DFT results

| Formula | Symmetry | System | Method | Volume per atom [A^3/atom] | experiment |
|---|---|---|---|---|---|
| In3Ga2P2As3 | R3m | at 3 GPa | PET-MAD-S 1.6 (machine-learned potential) | 24.0 | - |
| Sr3Fe2WO9 | P63/mmc | - | PBE+U | 13.1 | - |
| Cd2SSe | Cm | Cm order with 44% unlike pairs | revPBE+D3(BJ) | 26.8 | - |
| Ti5Ge3 | P63/mcm | - | PBE | 16.2 | volume = 16.06 Å³/atom (diffraction) |
| HfZrSi2O8 | P422 | - | PBE | 9.9 | - |
| ZrSiO4 | F-43m | - | r2SCAN | 23.4 | ZrSiO4 (I41/amd): volume = 10.94 Å³/atom (diffraction) |
| wurtzite magnesium telluride | P6_3mc | - | PET-MAD-S 1.6+D3(BJ) (machine-learned potential) | 33.2 | volume = 33.00 Å³/atom (diffraction) |
| Be2MgZn2O5 | Cm | -1.5% biaxial strain in the (001) plane | PBEsol | 9.5 | - |